DFT results

Sc4In2Al2ON7 (R3m), distant pair by r2SCAN => length of lattice vector a 6.256 Å, c 30.91 Å, closest separation of the O atom pair 4.204 Å
ordered Ge0.4Si0.6 (C2/c) by HSE06 => length of lattice vector a 12.34 Å, b-axis lattice constant 5.520 Å, c 8.731 Å, D_calc 3.622 g/cc, mean nearest-neighbour (NN) spacing 2.369 Å, conventional unit-cell parameter β 135.0 °
Nb18AlB35 (R3m) by r2SCAN => length of lattice vector a 9.394 Å, c 19.98 Å
Cs4Ca2Cl4IBr3 (Amm2) by HSE06 => length of lattice vector a 7.721 Å, b-axis lattice constant 7.722 Å, c 18.56 Å, D_calc 3.362 g/cc, mean nearest-neighbour (NN) spacing 3.079 Å, average nearest-neighbor distance around Ca (CN = 6) 2.809 Å
La2Si2O7 (lanthanum disilicate) (P1), P_O (site 1 of 14), 1 out of 28 by HSE06 => length of lattice vector a 6.738 Å, b-axis lattice constant 7.140 Å, c 7.115 Å, ⟨d_NN⟩ at the dopant site 2.140 Å, relative change in mean atomic volume 2.947 %
Rh3Ni (Pmmm) by r2SCAN => length of lattice vector a 2.668 Å, b-axis lattice constant 3.694 Å, c 5.272 Å
NaTl2BiI6 (R3) by HSE06 => length of lattice vector a 8.528 Å, c 21.51 Å
PtBr2I2 (P-1) by r2SCAN+D3(BJ) => length of lattice vector a 6.769 Å, b-axis lattice constant 7.231 Å, c 7.231 Å
chalcopyrite zinc germanium arsenide, Au_Ge, 1 out of 8 by r2SCAN => length of lattice vector a 5.685 Å, c 11.19 Å, mean distance between the dopant and its 4 nearest neighbours 2.491 Å, relative change in mean atomic volume 0.253 %
KMgCuS2 (P-1), P_S, 1 out of 12 by HSE06 => length of lattice vector a 7.115 Å, b-axis lattice constant 5.498 Å, c 6.447 Å, ⟨d_NN⟩ at the dopant site 2.197 Å, relative change in mean atomic volume -0.138 %
cubic yttrium oxide (Ia-3), substitutional vanadium on the Y site (site 1 of 2), 1 out of 16 by r2SCAN => length of lattice vector a 10.54 Å, mean distance between the dopant and its 6 nearest neighbours 2.106 Å, relative change in mean atomic volume -2.087 %
Sr2FeNbO6 (strontium iron niobate) (Fm-3m) by r2SCAN => length of lattice vector a 7.954 Å
In4ClI3 (Cmmm) by r2SCAN => length of lattice vector a 9.582 Å, b-axis lattice constant 13.68 Å, c 4.872 Å
Cu3Au-type NbIr3, Fe_Nb, 1 out of 8 by r2SCAN => length of lattice vector a 3.890 Å, mean distance between the dopant and its 12 nearest neighbours 2.741 Å, relative change in mean atomic volume -0.714 %
SrLuCuSe3 (Cmcm), Zn_Cu, 1 out of 6 by r2SCAN => length of lattice vector a 4.044 Å, b-axis lattice constant 13.56 Å, c 10.45 Å, mean distance between the dopant and its 4 nearest neighbours 2.442 Å, relative change in mean atomic volume 0.521 %
L12 Mn3Ge (Pm-3m) by r2SCAN => length of lattice vector a 3.780 Å; vs experiment: a = 3.802 Å (powder, X-ray Rietveld refinement)
GdSI, P_S in a sheet, 1 out of 12 by PBEsol => length of lattice vector a 4.190 Å, b-axis lattice constant 5.336 Å, distance between the outermost atomic planes 6.710 Å, mean distance between the dopant and its 4 nearest neighbours 2.749 Å, relative change in area per atom 0.264 %
chalcopyrite copper gallium diselenide, O_Se, 1 out of 20 by r2SCAN => length of lattice vector a 5.585 Å, c 10.98 Å, mean distance between the dopant and its 4 nearest neighbours 2.296 Å, relative change in mean atomic volume -1.822 %
Zr2InN (P21/m), C_N, 1 out of 8 by r2SCAN => length of lattice vector a 3.275 Å, b-axis lattice constant 4.634 Å, c 9.273 Å, mean distance between the dopant and its 6 nearest neighbours 2.294 Å, relative change in mean atomic volume 0.473 %
AuCu14Zn (Amm2) by r2SCAN => length of lattice vector a 8.394 Å, b-axis lattice constant 5.141 Å, c 8.906 Å
LiSc2RuO6 (P21/c) by r2SCAN (remark: not the ground state) => length of lattice vector a 5.019 Å, b-axis lattice constant 5.319 Å, c 9.053 Å
Ta2Mo (P-3m1), W substituting for Ta (next to 6 Mo and 2 Ta), 1 in 24 by r2SCAN => length of lattice vector a 4.613 Å, c 5.547 Å, mean distance between the dopant and its 8 nearest neighbours 2.785 Å, relative change in mean atomic volume -0.396 %
double perovskite Ba2InSbO6, Ga_In, 1 out of 4 by r2SCAN => length of lattice vector a 8.242 Å, mean distance between the dopant and its 6 nearest neighbours 2.070 Å, relative change in mean atomic volume -1.929 %
Ti2MoC2Si (P-6m2) by r2SCAN => length of lattice vector a 3.071 Å, c 17.46 Å